Al4PdRu3 (#47) by DFT (r2SCAN) -> volume 13.4 Å³ per atom
Mg4LaY (F-43m) by DFT-LDA -> volume 25.3 Å³ per atom
CMgTa2 (#160) by MACE-MPA-0 (machine-learned potential) -> volume 15.5 Å³ per atom
Ca2CoO3 (Immm) by DFT (r2SCAN) -> volume 12.2 Å³ per atom [measured: Ca2CoO3 (Cm): volume = 19.71 Å³/atom (diffraction)]